First-principles data

According to DFT-PBEsol, InPd5P in P4/mmm, tetragonal has a ρ(300 K) of 11.5 micro-ohm cm.
According to DFT-HSE06, In2S3 in R-3c has a calculated Eg of 1.46 eV. Experiment gives In2S3 (β, I41/amd) a band gap of 2.0 eV.
According to DFT-r2SCAN, Be3Li3SiAs2 in P-6m2, hexagonal has a mass density of 2.94 g/cm^3, an energy of cohesion of 3.24 eV per atom and a density of states at the Fermi level of 0.193 per eV per atom.
At the r2SCAN+rVV10 level, ScH2I in Cmc21, orthorhombic shows a mass density of 3.89 g/cm^3, a decomposition energy ΔEd (compound minus competing phases) of 82 meV per atom and an energy of cohesion of 3.40 eV per atom.
At the DFT-PBEsol level, Sn2Au3Li3 in P-4m2, tetragonal shows a magnetic moment per atom of 0.00 Bohr magnetons per atom.
According to a learned potential, harmonic, on a structure that the potential relaxed and DFT didn't, Pb3Zr5Se in P63/mcm, hexagonal has a minimum optical mode frequency at Γ from a machine-learning force field (MLFF, imaginary modes negative) of 55 cm⁻¹, a highest Γ-point phonon frequency without LO-TO splitting (machine-learning potential) of 282 cm⁻¹, a lowest cell-doubling zone-boundary phonon frequency (MLIP, imaginary modes shown as negative) of 48 cm⁻¹, a frequency of the most unstable phonon mode with a machine-learned interatomic potential (negative, or 0 if all modes are stable) of 0 cm⁻¹, a phonon ω_max (MLIP) of 282 cm⁻¹ and an average vibrational frequency calculated with a machine-learned force field of 139 cm⁻¹.
At the r2SCAN+rVV10 level, Na4SnS4 in P-421c shows a volume per atom of 23.2 Å3/atom.
According to r2SCAN+rVV10, InZnCsCl4 in Pnma, orthorhombic has a volume per atom of 29.5 Å3/atom.
According to r2SCAN+rVV10, Ga2Pt in Cmce, orthorhombic has a volume per atom of 16.7 Å3/atom. When Ga2Pt (Fm-3m) is measured, the volume is 17.21 Å³/atom (diffraction).
At the r2SCAN+rVV10 level, TiCu3Te4 in P-43m, cubic shows a mass density of 6.17 g/cm^3, a decomposition energy ΔEd (compound minus competing phases) of 10 meV per atom, an energy of cohesion of 3.79 eV per atom and a density of states at the Fermi level of 0.86 per eV per atom.
At the DFT-PBEsol level, Sc5S4 in P-3m1 shows an E_form of -1.78 eV per atom.
At the PBE, averaged at 300 K level, SnRb2Te5 in I4/mcm, tetragonal shows a direction-averaged hole mass of 2.866 m_e.
According to DFT-HSE06, KLiCuF5 in Amm2 has an E_form of -2.21 eV per atom.
According to r2SCAN, of the electrons alone, at long wavelengths, silver iodide (AgI) in P63/mmc, hexagonal has a double refraction of 0.011 and an index of refraction (n) of 2.550. Experimentally, AgI (P63mc) has a refractive index of 2.22 (printed as n_e). Experimentally, AgI (iodyrite, P63mc) has a size of the birefringence of 0.01 (single crystal, at 589 nm).
At the r2SCAN+rVV10 level, cesium magnesium iodide (CsMgI3) in P63/mmc, hexagonal shows an E_form of -1.48 eV per atom.
According to r2SCAN+rVV10, NaKAsP2 in Fmmm, orthorhombic has a volume per atom of 24.8 Å3/atom.
According to r2SCAN with the coupling to phonons, Al2CuPt in Fm-3m, cubic has a γ (r2SCAN) of 2.73 mJ/(mol K²).
At the DFT-HSE06 level, WO3 in Fd-3m shows a calculated direct gap Eg^dir of 4.29 eV. Experimentally, WO3 (P21/c) has a smallest direct gap of 3.5 eV (direct optical gap, photoelectrochemical).
According to DFT-HSE06, thallium metaborate (TlBO2) in P21, monoclinic has a calculated direct gap Eg^dir of 3.94 eV.
According to r2SCAN+rVV10, CaLiGe2 in Pnma, orthorhombic has a volume per atom of 20.7 Å3/atom. When CaLiGe2 (Pnma) is measured, the volume is 21.35 Å³/atom (diffraction).
At the DFT-r2SCAN level, Li2PoO3 in C2/c shows a mass density of 6.48 g/cm^3, a decomposition energy ΔEd (compound minus competing phases) of 97 meV per atom and an energy of cohesion of 3.85 eV per atom.
According to DFT-r2SCAN, L21 InZrPd2 has an imaginary part of the interband dielectric function averaged over 800–2500 nm of 31.3, an average C_abs/V of a small sphere in water (λ = 700–1350 nm) of 8.9 μm² per μm³ and an average C_abs/V of a small sphere in water (λ = 400–700 nm) of 15.4 μm² per μm³.
At the DFT-r2SCAN level, Ga3In6Co2Ba in P6/mmm, hexagonal shows a magnetic moment per atom of 0.00 Bohr magnetons per atom.
At the DFT-HSE06 level, AlTeBr in Pca21, orthorhombic shows a calculated Eg of 3.83 eV.